{"formula": "PtTe", "sg": "R-3m", "case": "+2% biaxial strain in the (0001) plane", "xc": "PBE+D3(BJ)", "average volume per atom [Å³ per atom]": 22.5, "lab value": "unstrained PtTe (R-3m): volume 22.65 Å³/atom (diffraction)"}
{"formula": "Nb1 O4 W1", "sg": "I-4m2", "xc": "DFT-r2SCAN", "average volume per atom [Å³ per atom]": 11.3}
{"formula": "Ga1 Hg1 Os2 Zn4", "sg": "R-3m", "xc": "RPBE", "average volume per atom [Å³ per atom]": 15.4}
{"formula": "N3 Sc2 Y1", "sg": "P-3m1", "xc": "DFT (LDA)", "average volume per atom [Å³ per atom]": 11.9}
{"formula": "Al1 Co2 Nb1", "sg": "P4/mmm", "xc": "DFT-PBE", "average volume per atom [Å³ per atom]": 12.8}
{"formula": "Li3 Mg5", "sg": "P3m1", "xc": "DFT-PBE", "average volume per atom [Å³ per atom]": 21.8}
{"formula": "Ge2 Ta1", "sg": "P6222", "case": "ε_[0001] = -0.5%, uniaxial", "xc": "SevenNet-0 (machine-learned potential)", "average volume per atom [Å³ per atom]": 16.4, "lab value": "unstrained Ge2 Ta1 (P6222): volume 15.79 Å³/atom (diffraction)"}
{"formula": "Mg4 S1 Se1 Te2", "sg": "P1", "xc": "DFT-PBEsol", "average volume per atom [Å³ per atom]": 28.5}
{"formula": "Ir1 Pt6 Rh1", "sg": "P-6m2", "case": "(0001) in-plane biaxial strain of -3.6%", "xc": "SevenNet-0 (machine-learned potential)", "average volume per atom [Å³ per atom]": 14.8}
{"formula": "Ge3 N8 Si3", "sg": "Pm", "case": "(001) in-plane biaxial strain of +1.6%", "xc": "DFT-PBE", "average volume per atom [Å³ per atom]": 11.9}
{"formula": "Au4 Cl1 N1", "sg": "I-4m2", "case": "at 8 GPa", "xc": "DFT (LDA)", "average volume per atom [Å³ per atom]": 16.6}
{"formula": "SnZnGe2N4", "sg": "Cm", "xc": "DFT (LDA)", "average volume per atom [Å³ per atom]": 13.1}
{"formula": "Ge1 S1 Se1", "sg": "P2/m", "xc": "r2SCAN+D3(BJ)", "average volume per atom [Å³ per atom]": 21.4}
{"formula": "K2PtC2", "sg": "P-3m1", "xc": "DFT-r2SCAN", "average volume per atom [Å³ per atom]": 23.8}
{"formula": "rock-salt NaF", "case": "(111) in-plane biaxial strain of -2%", "xc": "PET-OMat-S+D3(BJ) (machine-learned potential)", "average volume per atom [Å³ per atom]": 12.0, "lab value": "unstrained NaF (Fm-3m): volume 12.44 Å³/atom (303 K, diffraction)"}
{"formula": "β-tridymite SiO2", "sg": "P63/mmc", "case": "ε_[1-100] = -3%, uniaxial", "xc": "MACE-MPA-0 (machine-learned potential)", "average volume per atom [Å³ per atom]": 17.1, "lab value": "unstrained SiO2 (P63/mmc): volume 15.23 Å³/atom (diffraction)"}
{"formula": "awaruite (FeNi3)", "xc": "DFT-r2SCAN", "average volume per atom [Å³ per atom]": 10.8, "lab value": "volume 11.14 Å³/atom (diffraction)"}
{"formula": "Mn2 O1 Te1", "sg": "P3m1", "xc": "DFT-PBE", "average volume per atom [Å³ per atom]": 19.4}
{"formula": "Os1 Sb1 Ti1", "sg": "P31m", "xc": "MACE-MPA-0 (machine-learned potential)", "average volume per atom [Å³ per atom]": 18.2}
{"formula": "γ-WO3", "case": "(100) in-plane biaxial strain of -2.4%", "xc": "DFT-PBEsol", "average volume per atom [Å³ per atom]": 13.2, "lab value": "unstrained WO3 (P21/c): volume 13.22 Å³/atom (diffraction)"}
{"formula": "NaLaBiI", "sg": "P4/mmm", "xc": "DFT-r2SCAN", "average volume per atom [Å³ per atom]": 35.9}
{"formula": "Y3Sc2Al3N8", "sg": "Cm", "xc": "PET-OMAD-S (machine-learned potential)", "average volume per atom [Å³ per atom]": 11.3}
{"formula": "Hf2 O9 Pb3 Zr1", "sg": "Pm", "xc": "DFT (LDA)", "average volume per atom [Å³ per atom]": 13.9}
{"formula": "Al4 S3 Se1", "sg": "P3m1", "xc": "PET-OMat-S+D3(BJ) (machine-learned potential)", "average volume per atom [Å³ per atom]": 22.2}
{"formula": "WZ GaAs", "xc": "DFT-PBE", "average volume per atom [Å³ per atom]": 24.0, "lab value": "GaAs (F-43m): volume 22.59 Å³/atom (diffraction)"}
{"formula": "ThY", "sg": "Pm-3m", "xc": "PBEsol+U", "average volume per atom [Å³ per atom]": 30.8}
{"formula": "Mo1 Se2 Te2 W1", "sg": "P-6m2", "xc": "PBE+D3(BJ)", "average volume per atom [Å³ per atom]": 21.9}
{"formula": "Co1 S2 Sb1 Te2", "sg": "P-6m2", "xc": "PET-OMat-S (machine-learned potential)", "average volume per atom [Å³ per atom]": 25.0}
{"formula": "Bi1 Sb1 Se1 Te2", "sg": "C2/m", "case": "C2/m ordering, 67% unlike pairs", "xc": "PBE+D3(BJ)", "average volume per atom [Å³ per atom]": 30.6}
{"formula": "As1 Li1 Mg1", "sg": "Pnma", "xc": "PBE+D3(BJ)", "average volume per atom [Å³ per atom]": 19.2}
{"formula": "LuCrB3C", "sg": "Pbam", "xc": "DFT-PBE", "average volume per atom [Å³ per atom]": 9.0}
{"formula": "TiNbO4", "sg": "Cmmm", "xc": "optB88-vdW+U", "average volume per atom [Å³ per atom]": 11.4}